First-principles data

[PBEsol] (100) CaBGeP surface (space group P4/nmm, tetragonal), 8.0 Å thin film (remark: doubtful): near-Fermi-level density of states (DOS, window half-width ≈ 0.2 eV) = 0.274 states/eV per atom
[PBEsol] YAlO3 (space group R-3c), (11-20) surface, 5.3 Å film (remark: doubtful: it includes the strain energy of another functional's geometry): E_surf = 1.49 J/m2
[PBE] ScSbS3, sheet (remark: doubtful): ionization potential (IP) = 6.70 eV
[r²SCAN] ScZrGa₂Ge₂ (space group C2, monoclinic): near-Fermi-level density of states (DOS, window half-width ≈ 0.4 eV) = 0.402 states/eV per atom
[PBEsol] 3R-niobium diselenide, isolated sheet, 2L (remark: doubtful: the result may have an error that comes from the set-up or the analysis): work function = 5.63 eV; vs observed: NbSe2 (P63/mmc): work function 5.9 eV
[HSE06@PBE] Si₂N₂O (disilicon dinitride oxide), (010) thin film, approx. thickness 8 Å, Sb instead of the outermost N: ionization potential (IP) = 4.55 eV
[PBE+D3(BJ)] GeCrTe₃ (space group R-3, rhombohedral), isolated sheet, 2L: magnetic moment per atom = 0.60 μB per atom
[LDA] beta-germanium nitride (space group P6₃/m, hexagonal), point defect Bi_Ge, sublattice concentration 1/12 (remark: doubtful): net μ_spin per cell = 0.455 μB, largest on-site spin moment = 0.077 μB
[PBE+D3(BJ)] (11-20) Al₃Sb₂As surface (space group P3m1, trigonal), 8.6 Å thin film: ionization potential (IP) = 4.99 eV
[PBE] zinc-blende AlAs (space group F-43m), (110) surface, 4.1 Å film: E_surf = 0.57 J/m2
[PET-OMAD-S (machine-learned potential)] rock-salt ScN (space group Fm-3m), neutral N vacancy, 32-atom cell, Sc-rich: defect formation energy = -0.35 eV
[EAM (force field)] (11-20) L11 NiCu surface, 6.2 Å thin film: E_surf = 1.86 J/m2